Computed values

Crystal & Symmetry & System & experiment & Theory & Remark & Ionisation energy [eV] \\
\hline
orthorhombic digold trioxide (010) & #43 & 13.0 Å film & - & HSE06@PBE & doubtful: the step to a band edge, which was taken from another method's bands, may not hold here & 7.53 \\
orthorhombic Ga3AsSb2 (010) & #44 & 19.3 Å film & - & DFT (LDA) & - & 4.75 \\
orthorhombic hafnium germanate (100) & #65 & 13.2 Å film & - & DFT-PBE & - & 7.81 \\
wurtzite MgTe & P63mc & (10-10) surface, 4.0 Å film & - & HSE06@PBE & - & 6.32 \\
orthorhombic Al3As2Sb (010) & #44 & 12.4 Å film & - & revTPSS & - & 4.91 \\
orthorhombic SnGeSe2 & #26 & free-standing 2D crystal, 4 layers & - & DFT (LDA) & doubtful & 4.90 \\
1T-SnSe2 & P-3m1 & sheet, 3 layers & - & HSE06@PBE & - & 6.34 \\
trigonal GaInSb2 (11-20) & #156 & 6.8 Å film & - & PBEsol+D3 & - & 4.83 \\
I-copper tungsten sulfide & #121 & free-standing 2D crystal, 2 layers & - & DFT (LDA) & - & 5.91 \\
cubic MoCaBa2O6 (110) & #225 & 6.0 Å film & - & vdW-DF & - & 4.60 \\
orthorhombic hafnium titanate (010) & #18 & 7.6 Å film & - & rVV10 & - & 6.63 \\
Ga2AlAs3 & I-4m2 & (100) surface, 4.1 Å film & - & DFT (LDA) & - & 5.41 \\
monoclinic Ge2SSe & #11 & free-standing 2D crystal, 1 layer & Ge2SSe (alloy, Pnma): ionisation energy 5.6 eV (XPS) & DFT (LDA) & - & 4.47 \\
trigonal GaInS2 & #164 & free-standing 2D crystal, 1 layer & - & r²SCAN+rVV10 & doubtful & 6.42 \\
orthorhombic MoWO6 & #31 & free-standing 2D crystal, 2 layers & - & DFT-PBE & - & 8.84 \\
rhombohedral CdMgTe2 (11-20) & #160 & 11.6 Å film & - & DFT-PBE & - & 5.53 \\
B1 lithium hydride (110) & - & 14.2 Å film & - & DFT-HSE06 & - & 5.01 \\
Se2SiO6 & P21/c & (010) surface, 6.5 Å film & - & DFT-HSE06 & - & 7.86 \\
rhombohedral Zn2SSe (11-20) & #160 & 7.8 Å film & - & DFT-HSE06 & - & 6.52 \\
Al2AsP & P3m1 & (11-20) surface, 5.9 Å film & - & HSE06@PBE & - & 6.00 \\
hexagonal dilithium peroxide (11-20) & - & 6.3 Å film & - & HSE06@PBE & - & 5.73 \\
hexagonal hafnium orthosilicate (10-10) & #186 & 5.1 Å film & - & HSE06@PBE & - & 8.89 \\
rhombohedral Al5P4As (11-20) & #160 & 5.9 Å film & - & DFT (LDA) & - & 5.77 \\
rhombohedral arsenic(III) selenide & #166 & free-standing 2D crystal, 1 layer & - & PBE+D3(BJ) & - & 5.28 \\